## CaYTiPt2 [I-4m2]
PET-OMAD-S (machine-learned potential) results
formation energy from the elements: -0.7 eV/atom

## cubic Pd7Ga [Fm-3m], in the unit cell of Pd7Sn
DFT-PBEsol results
density of electronic states g(E) within roughly 0.2 eV on either side of the Fermi level: 1.418 states/eV per atom

## AlPS4 [I-4]
DFT (LDA) results
hole effective mass m_h* harmonically averaged over directions: 0.763 m0
shear modulus (VRH average): 19.35 GPa
aggregate Young's modulus Y (VRH): 48.52 GPa
elastic modulus C11: 56.49 GPa
elastic modulus C12: 6.22 GPa

## orthorhombic WTiMo2Te8 [Pmm2]
r²SCAN+rVV10 results
density of electronic states g(E) within roughly 0.4 eV on either side of the Fermi level: 0.440 states/eV per atom

## orthorhombic SrPbO2 [Pmc21]
SCAN+rVV10 results
V/N: 17 Å³/atom

## ZnCd2Ge3As6 [C2]
DFT (r2SCAN) results
ρ: 5.427 g/cm3
average nearest-neighbor distance: 2.479 Å
unit-cell edge length a: 13.22 Å
b lattice parameter: 5.724 Å
lattice constant c: 8.268 Å
angle between the a and c axes of the conventional cell: 110.5 degrees

## Ca2Y2AgAuTe6 [Amm2], +2% biaxial strain in the (001) plane
DFT (r2SCAN) results
strain-induced change in total energy: 5.273 meV atom⁻¹
direction-averaged in-plane stress σ_ip (positive for tension): 1.385 GPa

## rhombohedral CdSbSe3 [R-3]
r²SCAN+D3(BJ) results
formation energy from the elements: -0.3 eV/atom

## AgInTe2 [I-42d]
revTPSS results
formation energy from the elements: -0.2 eV/atom
measured: formation enthalpy -0.3187 eV/atom

## trigonal ZrNiZnAl [P-3m1]
HSE12s+SOC results
V/N: 16 Å³/atom

## monoclinic ordered ZrS1.5Te0.5 [Pm]
rVV10 results
bulk elastic modulus: 32 GPa

## MgCu2SiS4 [Pmn21], +0.5% biaxial strain in the (001) plane
hybrid DFT (HSE06) results
calculated smallest valence-to-conduction band gap at the same k-point: 3.075 eV
measured: unstrained MgCu2SiS4 (Pmn21): band gap 3.2 eV (powder, UV/Vis/NIR diffuse reflectance)

## orthorhombic LaZnGe [Imma]
DFT (r2SCAN) results
formation energy from the elements: -0.7 eV/atom

## orthorhombic SrMg2Ti2O7 [Imm2], under uniaxial strain of -3% in the [100] direction
rigid-ion Morse (force field) results
remark: doubtful
V/N: 11 Å³/atom

## orthorhombic NbZr3C4 [Pmmm]
DFT (r2SCAN) results
ρ(300 K): 23 μΩ-cm

## triclinic PbTiSe3 [P-1]
DFT-PBEsol results
formation energy from the elements: -0.8 eV/atom

## AuAgIn3Sn [Pmm2], at 4.5 GPa
hybrid DFT (HSE06) results
calculated energy band gap: 0.0 eV

## rhombohedral GdGa3O6 [R3]
DFT-PBEsol results
net spin moment: 0.7 μ_B/atom

## L1₁-ordered PtCu, P = 9 GPa
MEAM (force field) results
V/N: 13 Å³/atom

## rhombohedral NaSr2AgCl6 [R3]
PET-OMAD-S (machine-learned potential) results
bulk elastic modulus: 27 GPa

## 27R-silicon carbide
DFT (r2SCAN) results
frequency of the lowest Γ-point optical mode (negative values denote imaginary frequencies): 103.3 cm^-1

## NaCl-type sodium hydride
HSE06@PBE results
calculated energy band gap: 4.8 eV

## half-Heusler HfPdSn
DFT (r2SCAN) results
remark: without LO-TO splitting
highest optical phonon frequency at Γ: 191 cm^-1

## trigonal CdPbTeO6 [P312]
DFT-PBEsol results
remark: doubtful
hole effective mass m_h* harmonically averaged over directions: 1.467 m0